Formula, Symmetry, System, expt., Theory, Theoretical VBM–CBM gap [eV]
GeSi₄Sn, P3m1, at 2 GPa, -, hybrid DFT (HSE06), 0.65
AuSr₄Zn, P4/mmm, -, -, DFT-PBEsol, 0.00
BaLaZn₄, P6/mmm, -, -, AM05, 0.00
hexagonal cadmium telluride, -, -, "CdTe (P63mc): band gap = 1.47 eV (film, UV-Vis absorption)", DFT-PBEsol, 0.66